First-principles data

Q: What does GGA-PBEsol give for cubic Sn₃P₄ (P-43m) (with the lattice vectors of Ge₃P₄)?
A: The K_0 is 89 GPa.

Measurements on Zr (P63/mmc) find a bulk modulus of 89.8 GPa.
Task: estimate the PET-OMat-S (machine-learned potential) result for face-centered cubic zirconium.
Answer: K_0 83 GPa

Q: What does PET-OMAD-S (machine-learned potential) give for orthorhombic HgAu₂SiSe₄ (Pmn2₁)?
A: The K_0 is 36 GPa.

Q: What does HSE06 give for triclinic silver dimolybdate (Ag₂Mo₂O₇) (P-1) (remark: doubtful: the cell may not be fully relaxed)?
A: The K_0 is 31 GPa.

Q: What does MACE-MPA-0 (machine-learned potential) give for tetragonal In₂Cu₂PtCoZr₂ (P-4m2) (with the lattice vectors of Zr₂CoPtCu₂Al₂)?
A: The K_0 is 236 GPa.

Task: estimate the r2SCAN+D3(BJ) result for monoclinic PoSe₂ (C2/m).
Answer: K_0 28 GPa

Task: estimate the HSE06 result for trigonal SnMgCl₆ (P312).
Answer: K_0 33 GPa

Task: estimate the PET-OMat-S (machine-learned potential) result for rhombohedral NbFeO₃ (R-3c).
Answer: K_0 181 GPa

Q: What does CHGNet 0.3.0 (machine-learned potential) give for CoIn2PbO6 (R3)?
A: The K_0 is 108 GPa.

Task: estimate the GGA-PBEsol result for cubic HgSrBaGe (F-43m).
Answer: K_0 35 GPa

Task: estimate the r²SCAN result for orthorhombic Ga₂TiZr₅C₂ (Amm2).
Answer: K_0 140 GPa

Q: What does r²SCAN give for tetragonal Sn₂FeSrGe (I4mm)?
A: The K_0 is 55 GPa.

Task: estimate the r²SCAN result for TiFe2Si (Fm-3m) (on the lattice of TiFe2Ge).
Answer: K_0 203 GPa

Q: What does GGA-PBEsol give for rhombohedral ZnCa₂SO₆ (R-3)?
A: The K_0 is 160 GPa.

Q: What does r²SCAN give for K2SiH6 (Fm-3m)?
A: The K_0 is 21 GPa.

Task: estimate the MACE-MPA-0 (machine-learned potential) result for monoclinic CoFe₂Ni₃ (Cm).
Answer: K_0 180 GPa

Q: What does PET-OMat-S (machine-learned potential) give for tetragonal Ag₂BeGeS₄ (I-4)?
A: The K_0 is 65 GPa.

Q: What does EAM (force field) give for tetragonal Ta₅Ti₂ (I4/mmm)?
A: The K_0 is 158 GPa.

Q: What does PET-OMat-S (machine-learned potential) give for tetragonal GaBa₅ (P4/mmm)?
A: The K_0 is 11 GPa.

In the lab, YB6 (Pm-3m) shows a bulk modulus of 165.9 GPa (cubic CaB6-type, 300 K, synchrotron X-ray diffraction in diamond anvil cell).
Q: What does HSE06 give for cubic yttrium hexaboride (YB₆) (Pm-3m)?
A: The K_0 is 181 GPa.

Q: What does PET-MAD-S 1.6 (machine-learned potential) give for orthorhombic Cd₁₂RbCs₂As₉ (Cmmm)?
A: The K_0 is 30 GPa.

Task: estimate the GGA-PBEsol result for TaV6 (I4/mmm) (on the lattice of TaNb6).
Answer: K_0 60 GPa

Task: estimate the SevenNet-l3i5 (machine-learned potential) result for Cs2MnI6 (Fm-3m).
Answer: K_0 5 GPa

Task: estimate the GGA-PBEsol result for orthorhombic Sc₂SbTe (Pmmn).
Answer: K_0 70 GPa

Task: estimate the PET-MAD-S 1.6 (machine-learned potential) result for monoclinic Al₃P₂As (C2/m) (C2/m atomic arrangement).
Answer: K_0 97 GPa

Q: What does r²SCAN give for Pd2AuCoSn4 (P-3m1)?
A: The K_0 is 113 GPa.

Q: What does PET-OMAD-S (machine-learned potential) give for monoclinic GaAuSe₂ (C2/m) (with the lattice vectors of AuAlSe₂)?
A: The K_0 is 70 GPa.

Task: estimate the r²SCAN result for orthorhombic TaTiGe₂Si₂ (F222).
Answer: K_0 156 GPa

Task: estimate the PET-MAD-S 1.6 (machine-learned potential) result for Sr3MoSe6 (C2/m).
Answer: K_0 34 GPa

Q: What does SevenNet-l3i5 (machine-learned potential) give for tetragonal ZnBa₃P₂O (P4/mmm)?
A: The K_0 is 38 GPa.

Experimentally, P (Pm-3m) has a bulk modulus of 95 GPa (simple cubic, powder, high-pressure phase, extrapolated to zero pressure, diamond anvil XRD).
Q: What does HSE06+D3(BJ) give for simple cubic phosphorus?
A: The K_0 is 159 GPa.

Q: What does PET-MAD-S 1.6 (machine-learned potential) give for NbCu6Al5 (Cmmm) (remark: doubtful: it relaxed to a cell whose proportions differ from the given one's by over 8%)?
A: The K_0 is 118 GPa.